{"compound": "AsNO", "space_group": "P-4", "method": "DFT-r2SCAN", "mass density [g/cm3]": 3.884, "mean NN distance [Å]": 1.720, "lattice parameter a [Å]": 5.009, "lattice parameter c [Å]": 7.153, "As-site bond length averaged over the 4 nearest neighbours [Å]": 1.759}
{"compound": "intermetallic LaSn", "space_group": "Cmcm", "method": "DFT-r2SCAN", "mass density [g/cm3]": 6.625, "mean NN distance [Å]": 3.186, "lattice parameter a [Å]": 4.836, "length of lattice vector b [Å]": 12.01, "lattice parameter c [Å]": 4.449, "Sn-site bond length averaged over the 2 nearest neighbours [Å]": 3.042, "observed": "a = 4.763, b = 11.911, c = 4.409 Å (single crystal, single-crystal X-ray diffraction, on the paper's own axes)"}
{"compound": "barium cadmium sulfide (Ba2CdS3)", "space_group": "Immm", "method": "DFT-PBEsol", "CBM effective mass [m0]": 0.29}
{"compound": "GaAl2B2As5", "space_group": "R3m", "method": "DFT-r2SCAN", "hole effective mass (harmonic mean over directions) [m0]": 0.225}
{"compound": "AlN", "space_group": "Fm-3m", "system": "at 15 GPa", "method": "AM05", "average volume per atom [Å³/atom]": 7.9, "observed": "AlN (P63mc) at ambient pressure: volume = 10.43 Å³/atom (diffraction)"}
{"compound": "ordered Zn0.25Cd0.75S", "space_group": "P-43m", "method": "r2SCAN+D4", "average volume per atom [Å³/atom]": 23.5}
{"compound": "Al4As3Sb", "space_group": "P3m1", "system": "on the lattice of Ga4As3Sb", "method": "DFT-r2SCAN", "frequency of the lowest Γ-point optical mode (negative values denote imaginary frequencies) [cm^-1]": 50.04}
{"compound": "Ca2CoO3", "space_group": "Immm", "method": "BEEF-vdW", "formation energy per atom [eV per atom]": -2.31}
{"compound": "Ta2AlC MAX phase", "space_group": "P63/mmc", "method": "DFT-HSE06", "average volume per atom [Å³/atom]": 14.2}
{"compound": "GaAl3BAs5", "space_group": "R3m", "method": "PET-MAD-S 1.6 (machine-learned potential)", "average volume per atom [Å³/atom]": 21.1}
{"compound": "C", "space_group": "R-3m", "system": "+3.6% uniaxial strain along [0001]", "method": "r2SCAN+rVV10", "average volume per atom [Å³/atom]": 9.2, "observed": "unstrained C (Fd-3m): volume = 5.67 Å³/atom (293 K, diffraction)"}
{"compound": "germanium(IV) oxide", "space_group": "I4/m", "method": "SevenNet-0+D3(BJ) (machine-learned potential)", "average volume per atom [Å³/atom]": 11.7, "observed": "GeO2 (P42/mnm): volume = 9.21 Å³/atom (diffraction)"}
{"compound": "gallium aluminum nitride (GaAl2N3)", "space_group": "I-4m2", "system": "at 3 GPa", "method": "PET-OMat-S (machine-learned potential)", "orientation-averaged phonon thermal conductivity at room temperature [W/(m K)]": 116.1, "lattice contribution to the thermal conductivity normal to the c axis at room temperature [W/(m K)]": 136.7, "directionally averaged lattice thermal conductivity at room temperature without isotope scattering [W/(m K)]": 122.0}
{"compound": "c-titanium disulphide", "method": "DFT (LDA)", "remark": "doubtful: it includes the strain energy of another functional's geometry", "formation energy per atom [eV per atom]": -1.51, "observed": "TiS2 (hexagonal, P-3m1): formation enthalpy = -407.1 kJ/mol (298 K)"}
{"compound": "scandium tin carbide (Sc6Sn2C)", "space_group": "P-3m1", "method": "DFT-PBEsol", "compression modulus [GPa]": 78}
{"compound": "Rh2CuSn", "space_group": "I4/mmm", "method": "r2SCAN+SOC", "DOS near EF (about ±0.4 eV) [states/eV per atom]": 0.447}
{"compound": "RuPt3", "space_group": "P4/mmm", "method": "DFT-HSE06", "average volume per atom [Å³/atom]": 14.6}
{"compound": "intermetallic Mg2Cu", "space_group": "P63/mmc", "method": "DFT-PBEsol", "calculated band gap Eg [eV]": 0.00, "observed": "Mg2Cu (Fddd): band gap = 0 eV (metallic, no gap)"}
{"compound": "intermetallic BaMg3", "space_group": "Pmmm", "method": "DFT-r2SCAN", "DOS near EF (about ±0.2 eV) [states/eV per atom]": 0.691, "ħω_p (directional average) [eV]": 4.960, "⟨ρλ⟩ (orientational average) [10⁻¹⁶ Ω m²]": 14.33}
{"compound": "magnesium mercury zinc selenide (MgHgZn2Se4)", "space_group": "P-4m2", "method": "DFT-PBEsol", "hole effective mass (harmonic mean over directions) [m0]": 0.204, "G_Hill [GPa]": 20.02, "modulus of elasticity (Hill average) [GPa]": 53.73, "second-order elastic constant C11 [GPa]": 89.35, "second-order elastic constant C12 [GPa]": 30.77}
{"compound": "intermetallic HfPt", "space_group": "P4/nmm", "method": "DFT-PBEsol", "average volume per atom [Å³/atom]": 18.4, "observed": "HfPt (Pm-3m): volume = 16.85 Å³/atom (diffraction)"}
{"compound": "InGaAl2P2Sb2", "space_group": "P2", "method": "DFT-r2SCAN", "frequency of the lowest Γ-point optical mode (negative values denote imaginary frequencies) [cm^-1]": 61.32}
{"compound": "Cd4Hg2Se4TeS", "space_group": "Cm", "method": "r2SCAN+rVV10", "formation energy per atom [eV per atom]": -0.53}
{"compound": "MgZn3S4", "space_group": "Pmm2", "method": "DFT-HSE06", "calculated minimum direct energy gap [eV]": 3.586, "observed": "Zn0.75Mg0.25S (alloy, P63mc): band gap = 3.95 eV (film, 300 K, optical transmission)"}